Calculated properties

Within rigid-ion Morse (force field), BaCaSn2O6 (space group P4/mmm) is found to have a lowest optical phonon at the zone centre (negative if imaginary) of -63.53 cm⁻¹.

Within EAM (force field), L10 AuAg (space group P4/mmm) (under uniaxial strain of -1.5% in the [100] direction) is found to have a lowest optical phonon at the zone centre (negative if imaginary) of 96.07 cm⁻¹.

Within SevenNet-0 (machine-learned potential), K2TaBiS6 (space group P4/mmm) is found to have a volume of 26.7 Å³/atom.

CuPt-ordered In2PAs (space group R3m) was studied in MACE-MPA-0 (machine-learned potential) (remark: without LO-TO splitting), where its highest zone-center phonon equals 290 cm-1.

CdZnTe2 (space group Pmn21) ((001) biaxial strain, ε = +2%) was studied in HSE06@PBE, where its computed smallest direct gap equals 1.560 eV.

Li2TaSbO6 (space group R3) was studied in DFT (r2SCAN), where its computed smallest direct gap equals 4.291 eV.

Within PET-OMat-S (machine-learned potential), CdSb (space group P4/mmm) is found to have a volume of 28.9 Å³/atom. Experiment gives CdSb (Pbca) a volume of 28.46 Å³/atom (diffraction).

WMo3Te8 (space group Pmm2) was studied in DFT (LDA), where its hole mass (harmonic mean over directions) equals 1.306 m_e, its shear modulus (Hill average) equals 39.65 GPa, its Young's modulus (Hill average) equals 95.29 GPa and its Poisson's ratio (Hill average) equals 0.202.

HgTe (space group P3221) was studied in DFT (LDA), where its hole mass (harmonic mean over directions) equals 1.309 m_e, its shear modulus (Hill average) equals 18.15 GPa, its Young's modulus (Hill average) equals 46.53 GPa, its elastic constant C11 equals 55.00 GPa and its elastic constant C12 equals 17.80 GPa. In the lab, HgTe (F-43m) shows a hole mass of 0.42 m_e (from low-temperature measurements), a shear modulus of 14.7 GPa and a Young's modulus of 39.4 GPa (290 K, Hill average from single-crystal stiffnesses).

Within DFT-PBEsol, BiGaN2 (space group P3m1) (at the lattice parameters of InGaN2) is found to have a mean distance to the nearest neighbour of 1.960 Å and a mean distance from the Bi site to its 4 nearest neighbours of 2.235 Å.

Within DFT-PBEsol, MoIr (space group P-3m1) is found to have a volume of 14.8 Å³/atom. In experiments on MoIr (Pmma), the volume is 14.64 Å³/atom (diffraction).

Within SevenNet-0 (machine-learned potential), SrZrC4 (space group C2/m) is found to have a volume of 14.3 Å³/atom.

CoNi3Cu2Sn2 (space group Pm) (+2.4% biaxial strain in the (010) plane, other dimensions held) was studied in DFT-PBEsol (remark: doubtful), where its largest spin moment on one atom equals 0.625 μB.

Within DFT-PBE, K3P (space group P63/mmc) (sheared by +1.8% between the [1-100] and [0001] axes) is found to have an energy relative to the unstrained cell of 0.191 meV/atom and a shear stress of 0.094 GPa.

AlPO4 (space group I-4) was studied in DFT-PBEsol, where its lowest optical phonon at the zone centre (negative if imaginary) equals 116.6 cm⁻¹, its mean electronic relative permittivity equals 2.171, its long-wavelength refractive index (mean over directions) equals 1.473 and its birefringence (extraordinary less ordinary index) equals 0.004. When AlPO4 (P3221) is measured, the electronic permittivity is 2.32 (in the basal plane, optical value quoted from Weber's handbook). When AlPO4 (berlinite, P3121) is measured, the refractive index is 1.524 (at 589 nm).

Within r²SCAN+SOC, Ba3Au2 (space group R-3) ((0001) biaxial strain, ε = +1%) is found to have a computed band gap of 0.00 eV.

Within GFN1-xTB (tight binding), 3R-MoSe2 (space group R3m) (remark: doubtful: it relaxed to a cell whose proportions differ from the given one's by over 8%; without LO-TO splitting) is found to have a highest zone-center phonon of 290 cm-1. Experiment gives MoSe2 (bilayer, P63/mmc) a highest zone-centre phonon of 354 cm⁻¹ (few layers, 2 layers, 4 K, near-resonant Raman).

Cs2SrPbCl6 (space group P4/mmm) (at the lattice parameters of Cs2BaPbCl6) was studied in HSE06@PBE, where its computed band gap equals 3.71 eV.

Sb2SSeI2 (space group Pmn21) (+1.2% uniaxial strain along [010]) was studied in PBE+D3(BJ), where its longest distance from S to its first shell of neighbours equals 2.699 Å and its mean transverse strain equals -0.227 %.

LiHV2O6 (space group R3) was studied in DFT (r2SCAN), where its formation energy equals -2.07 eV/atom.

Within DFT-PBEsol, InGa2N3 (space group Cm) (-3% biaxial strain in the (001) plane, other dimensions held) is found to have a computed smallest direct gap of 0.926 eV.

Nb2CN (space group P4/mmm) was studied in DFT-PBE, where its density equals 7.981 g/cm³, its mean distance to the nearest neighbour equals 2.224 Å, its lattice constant a equals 3.145 Å, its lattice constant c equals 4.457 Å and its mean distance from the Nb site to its 6 nearest neighbours equals 2.225 Å.

Within PET-OMAD-S (machine-learned potential), Ga7N4P3 (space group R3m) (under uniaxial strain of +1% in the [0001] direction) is found to have a volume of 14.8 Å³/atom.

Cd5SSe4 (space group I-4m2) was studied in DFT-PBEsol, where its volume equals 27.5 Å³/atom.